[HSEsol, of the electrons alone, at long wavelengths] Mg3CdS4 in R-3m: birefringence = 0.008, refractive index = 2.350
[phonons at Γ and the response to a field (r²SCAN)] Ag2BeGeO4 in Pc, temperature: 300, bands: hse06, carriers: holes, doping: 19: static permittivity, as AMSET was given it = 10.0, polar phonon's effective energy = 45 meV
[r²SCAN+rVV10] Cs2HgAsI6 in Fm-3m: plasma frequency along a = 2.72 eV, plasma frequency along b = 2.72 eV, plasma frequency along c = 2.72 eV, highest plasma frequency of any direction = 2.72 eV
[r2SCAN] Mn2FeTaO6 in No. 146, temperature: 300: share of the heat-carrying phonons' scattering that is by four-phonon collisions at 300 K by the Boltzmann equation in r2SCAN = 6.5 %, free path beyond which half of the heat is carried at 300 K by the Boltzmann equation in r2SCAN = 54.0 nm
[r2SCAN] Hf3Ir(100) in No. 121: work function = 3.69 eV
[r2SCAN] Sc3AlSi2 in No. 63: bulk modulus = 95 GPa
[r2SCAN] MoRu2 in No. 12: energy of formation = 0.01 eV/atom
[r²SCAN+rVV10] M'-type YTaO4: shear modulus = 79 GPa, Young's modulus = 204 GPa; vs observed: YTaO4 (P2/c): Young's modulus = 182 GPa (film, nanoindentation)
[r2SCAN] LaNiC2 in No. 38: density = 6.62 g/cm³, energy above competing phases = -33 meV/atom, cohesive energy = 6.29 eV/atom, states at Fermi level = 0.50 per eV per atom
[r2SCAN] CoZr2Se4 in No. 12: bulk modulus = 69 GPa
[a fit to the RPA's screening (on r²SCAN's bands)] Ga5P3Se3 in No. 25: inverse range of the screening = 1.22 Å⁻¹
[r2SCAN] Pb2YSbO6 in No. 15: density = 8.28 g/cm³, energy above competing phases = 12 meV/atom, cohesive energy = 5.00 eV/atom
[r2SCAN] Cs3GeTe3 in No. 15: volume = 46.3 Å³/atom; vs observed: volume = 43.44 Å³/atom (diffraction)
[r2SCAN] ScAsTe in No. 62: energy of formation = -1.10 eV/atom
[Boltzmann equation in r²SCAN, with Be's mass set to 24.3] Be2InSbN4 in No. 31, temperature: 300, mass of: Be, mass: 24.3: share of the lattice thermal conductivity that is tunnelling between modes at 300 K by the Boltzmann equation in r2SCAN, with one element's mass changed = 2.75 %, share of the heat-carrying phonons' scattering that is by four-phonon collisions at 300 K by the Boltzmann equation in r2SCAN, with one element's mass changed = 4.5 %, free path beyond which half of the heat is carried at 300 K by the Boltzmann equation in r2SCAN, with one element's mass changed = 79.9 nm, lattice thermal conductivity along a at 300 K by the Boltzmann equation in r2SCAN, with one element's mass changed = 8.13 W/(m K), lattice thermal conductivity along b at 300 K by the Boltzmann equation in r2SCAN, with one element's mass changed = 7.52 W/(m K), lattice thermal conductivity along c at 300 K by the Boltzmann equation in r2SCAN, with one element's mass changed = 10.30 W/(m K)
[r²SCAN+U] NiGeO3 in No. 161: bulk modulus = 222 GPa
[r²SCAN with the coupling to phonons] YZr2Ru3 in No. 123: Sommerfeld coefficient γ in r2SCAN, with any correction for spin-orbit coupling = 4.65 mJ/(mol K²)
[r2SCAN] CaNb2Tc3 in No. 123 (remark: the magnetic order is undecided): net moment = 0.15 μB/atom
[r2SCAN] Ba2As2O7 in P-1: volume = 16.6 Å³/atom
[full matrix elements in PBEsol, on HSE06's bands] Zn2TeS in No. 122: electron mobility from full matrix elements = 760 cm²/(V s)
[Boltzmann equation in r²SCAN, with Sb's mass set to 300] schafarzikite-type MgSb2O4, temperature: 300, grain: 20, mass of: Sb, mass: 300.0: share of the lattice thermal conductivity that is tunnelling between modes at 300 K by the Boltzmann equation in r2SCAN, with one element's mass changed = 6.71 %, share of the heat-carrying phonons' scattering that is by four-phonon collisions at 300 K by the Boltzmann equation in r2SCAN, with one element's mass changed = 13.0 %, free path beyond which half of the heat is carried at 300 K by the Boltzmann equation in r2SCAN, with one element's mass changed = 33.3 nm, lattice thermal conductivity along a at 300 K by the Boltzmann equation in r2SCAN, with one element's mass changed = 3.15 W/(m K), lattice thermal conductivity along b at 300 K by the Boltzmann equation in r2SCAN, with one element's mass changed = 3.15 W/(m K), lattice thermal conductivity along c at 300 K by the Boltzmann equation in r2SCAN, with one element's mass changed = 5.71 W/(m K)
[PBEsol] Sr3Pd2Au3 in No. 63: net moment = 0.00 μB/atom
[r2SCAN] La6Ga11NbO28 in No. 5: net moment = 0.00 μB/atom
[strained cells' levels (r²SCAN, without spin-orbit coupling)] Ba3In2O6 in No. 139: holes' deformation potential = 2.2 eV
[r2SCAN] Ag4GeTe4 in No. 63: volume = 29.0 Å³/atom
[HSE06] As2Se5 in Fdd2: theoretical least direct gap = 2.46 eV
[r2SCAN] Hf6N(11-21) in No. 162: work function = 3.97 eV
[Boltzmann equation in r²SCAN] HgZn3O4 in No. 31: share of the lattice thermal conductivity that is tunnelling between modes at 300 K by the Boltzmann equation in r2SCAN = 5.22 %, ratio of the best direction's lattice thermal conductivity to the worst's at 300 K by the Boltzmann equation in r2SCAN = 1.56, lattice thermal conductivity in its worst direction at 300 K by the Boltzmann equation in r2SCAN = 3.48 W/(m K), mean width of the phonons, as a share of their frequency, at 300 K by the Boltzmann equation in r2SCAN = 1.97 %, mean lattice thermal conductivity in r2SCAN at 300 K = 4.52 W/(m K)
[r2SCAN] MnGe in No. 198: largest atomic moment = 3.21 μB, magnetisation = 0.00 T, size of the spin polarisation at Fermi level = 0.00 %, lead of parallel spins over the best other order = -20 meV per magnetic atom; vs observed: ordered moment = 1.81 μB (B20, for Mn, neutron powder diffraction), saturation moment per atom = 0.95 μB (B20, in a saturating field, 5 K, approximate; field-induced technical saturation above about 13 T, helimagnet, magnetization curves)
[r²SCAN+rVV10] Cu2BeSnTe4 in No. 121: shear modulus = 27 GPa, Young's modulus = 70 GPa
[r2SCAN] Li2Er2B2TeO10(100) in No. 14 (remark: 4f levels left out): ionization energy = 6.48 eV
[HSE06] BaTe2 in No. 140: static permittivity = 11.1